Computed values

Crystal  Space group  System  lab value  Functional  Remark  Result
monoclinic LiCsH$_{4}$SO$_{5}$  Cm, No. 8  +3% biaxial strain in the (001) plane  -  r²SCAN+rVV10  -  m$_{e}$* 0.98 mₑ
orthorhombic ordered Sn$_{0.5}$Ge$_{0.5}$Se$_{2}$  Cmmm, No. 65  -  -  MACE-MPA-0 (machine-learned potential)  doubtful: it relaxed to a cell whose proportions differ from the given one's by over 8%; without LO-TO splitting  highest optical phonon frequency at Γ 161 cm^-1
InGaNBi  P3m1  +1.12% shear strain between [11-20] and [1-100]  -  rev-vdW-DF2  -  DOS within ~0.2 eV of E$_{F}$ 0.202 states/eV per atom; mean Fermi speed 9.493 10⁵ m/s; strain-induced change in total energy 0.228 meV/atom; shearing stress 0.272 GPa
orthorhombic ordered W$_{0.25}$Mo$_{0.75}$  Cmmm, No. 65  -4.5% uniaxial strain along [010], other dimensions held  -  EAM (force field)  -  strain-induced change in total energy 48.60 meV/atom; σ (uniaxial, tension positive) -22.83 GPa
trigonal ZrPbNAs  P3m1, No. 156  -  -  PET-OMAD-S (machine-learned potential)  -  average volume per atom 21.6 A^3/atom
tetragonal BiGaFe$_{2}$Pr  I4mm, No. 107  on the lattice of PrFe2GaSb  -  LDA  doubtful  mean nearest-neighbor separation 2.486 Å; average distance from the Bi site to its 4 nearest neighbors 2.488 Å
15R-ZnS  R3m  +1% uniaxial strain along [1-100]  unstrained ZnS (15-layer polytype, R3m): volume 19.85 Å³/atom (diffraction)  SevenNet-0 (machine-learned potential)  -  average volume per atom 20.3 A^3/atom
tetragonal CuSn$_{2}$Cd$_{3}$O$_{6}$  P4mm, No. 99  -  -  rVV10  -  formation energy per atom -0.94 eV/atom
rhombohedral ordered Ge$_{0.1}$Si$_{0.9}$  R3m, No. 160  -  -  GFN1-xTB (tight binding)  -  m$_{e}$* 0.36 mₑ
MnFe7  P2/m  -  -  PET-OMat-S (machine-learned potential)  -  lowest Γ-point phonon frequency excluding acoustic modes (imaginary reported as negative) 106.0 cm^-1
LiNbS3  R3c  -  -  r2SCAN  -  m$_{e}$* 0.75 mₑ
hexagonal WO$_{3}$  P6/mmm, No. 191  +1% uniaxial strain along [1-100]  -  PBEsol  -  strain-induced change in total energy 1.552 meV/atom; σ (uniaxial, tension positive) 3.619 GPa